| formula | symmetry | system | method | result | expt. |
|---|---|---|---|---|---|
| InCd2N | R-3m | using the Mg2InN cell parameters | HSE06 | density of states N(E) averaged over approximately EF ± 0.2 eV 0.319 states/eV per atom; mean magnitude of the group velocity on the Fermi surface 5.391 10⁵ m/s | - |
| beta-wolfram | - | ε_biax = +0.75% in the (001) plane | HSE06 | density of states N(E) averaged over approximately EF ± 0.2 eV 0.262 states/eV per atom; E_strain 3.981 meV atom⁻¹; average of the two in-plane principal stresses (tension taken as positive) 5.273 GPa | - |
| Ta3NbC2 | Pm | - | N12 | density of states N(E) averaged over approximately EF ± 0.2 eV 0.259 states/eV per atom | - |
| Li3Ni | P4/mmm | using the NiAu3 cell parameters | HSE06 | density of states N(E) averaged over approximately EF ± 0.2 eV 0.343 states/eV per atom; mean magnitude of the group velocity on the Fermi surface 7.500 10⁵ m/s | - |
| GaAg2Zr | I4/mmm | - | OFR2 | density of states N(E) averaged over approximately EF ± 0.2 eV 0.507 states/eV per atom; mean magnitude of the group velocity on the Fermi surface 4.582 10⁵ m/s | - |
| AgCrHf | P4/nmm | - | WC | density of states N(E) averaged over approximately EF ± 0.2 eV 0.673 states/eV per atom | - |
| Ni3Rh2 | I4/mmm | - | WC | density of states N(E) averaged over approximately EF ± 0.2 eV 1.671 states/eV per atom; spin polarisation in the vicinity of the Fermi level -27.86 %; largest on-site spin moment 0.736 μ_B | - |
| Ni5Ta | Cmmm | - | r²SCAN | density of states N(E) averaged over approximately EF ± 0.2 eV 0.792 states/eV per atom | - |
| ZrCu5P | P4/mmm | - | r2SCAN+SOC | density of states N(E) averaged over approximately EF ± 0.2 eV 0.638 states/eV per atom | - |
| Co2ScBSi | I4mm | - | HSE06 | density of states N(E) averaged over approximately EF ± 0.2 eV 0.259 states/eV per atom; isotropic shear modulus μ (Hill approximation) 133.4 GPa; isotropic Young's modulus in the Voigt–Reuss–Hill (VRH) scheme 325.1 GPa; C11 376.4 GPa; C12 113.3 GPa; C13 117.0 GPa | - |
| NbTa2AsP2 | Amm2 | under uniaxial strain of -3% in the [001] direction, other dimensions fixed | LAK | density of states N(E) averaged over approximately EF ± 0.2 eV 0.139 states/eV per atom | - |
| gamma''-Ni3Nb | I4/mmm | +2% uniaxial deformation along [001] | HSE06 | density of states N(E) averaged over approximately EF ± 0.2 eV 0.271 states/eV per atom; mean magnitude of the group velocity on the Fermi surface 5.998 10⁵ m/s; E_strain 3.304 meV atom⁻¹; σ (uniaxial, tension positive) 4.543 GPa | - |
| HfLu2N3 | P-3m1 | - | HSE06 | density of states N(E) averaged over approximately EF ± 0.2 eV 0.143 states/eV per atom; isotropic shear modulus μ (Hill approximation) 170.3 GPa; isotropic Young's modulus in the Voigt–Reuss–Hill (VRH) scheme 405.1 GPa; C11 441.4 GPa; C12 104.7 GPa; C13 107.3 GPa | - |
| CuNi2Zr | I4/mmm | - | r2SCAN-L | density of states N(E) averaged over approximately EF ± 0.2 eV 0.431 states/eV per atom; mean magnitude of the group velocity on the Fermi surface 4.300 10⁵ m/s | - |
| cubic rhenium(VI) oxide | - | under uniaxial strain of +1.5% in the [111] direction, other dimensions fixed | r²SCAN | density of states N(E) averaged over approximately EF ± 0.2 eV 0.220 states/eV per atom; mean magnitude of the group velocity on the Fermi surface 8.725 10⁵ m/s; intraband plasma frequency ωp (isotropic average) 5.782 eV; free-carrier plasma energy in the ab plane 5.753 eV; intraband plasma frequency ωp (E ∥ c) 5.838 eV; directionally averaged resistivity–mean free path product 13.14 10⁻¹⁶ Ω m² | unstrained ReO3 (Pm-3m): plasma energy = 5.5 eV |
| Al4Mo | I4/m | - | HISS+SOC | density of states N(E) averaged over approximately EF ± 0.2 eV 0.362 states/eV per atom | - |